Within r2SCAN+rVV10, Bi7SbSe12 [Pm] is found to have an electron effective mass of 0.41 mₑ. Within hybrid DFT (HSE06), baddeleyite TiO2 (under uniaxial strain of +3% in the [010] direction) is found to have an atomic volume of 9.7 Å³ per atom. In experiments on unstrained TiO2 (P21/c), the volume is 8.68 Å³/atom (diffraction). Nb9AsO25 [P4/n] was studied in hybrid DFT (HSE06), where its lattice constant a equals 15.69 angstrom, its unit cell dimension c equals 3.814 angstrom, its mass per unit volume equals 4.636 g/cm3, its nearest-neighbor distance averaged over all atoms equals 1.821 angstrom, its shortest Nb nearest-neighbour distance equals 1.770 angstrom and its longest Nb–X distance (X = first-shell neighbor) equals 2.310 angstrom. Within r2SCAN+D3(BJ), C15H7Cl2N4O2 [P21/c] (at 2 GPa) is found to have a calculated min. direct gap of 0.335 eV.